{"formula": "gallium niobate", "sg": "C2/m, #12", "case": "+3% equibiaxial strain in (010)", "xc": "AK13", "computed band gap E_g [eV]": 4.0}
{"formula": "1T-Gd2CCl2", "xc": "HSE06+D3(BJ)", "computed band gap E_g [eV]": 1.0, "experiment": "band gap = 0.39 eV (layered trigonal MXene-type, powder, UV-vis-NIR diffuse reflectance)"}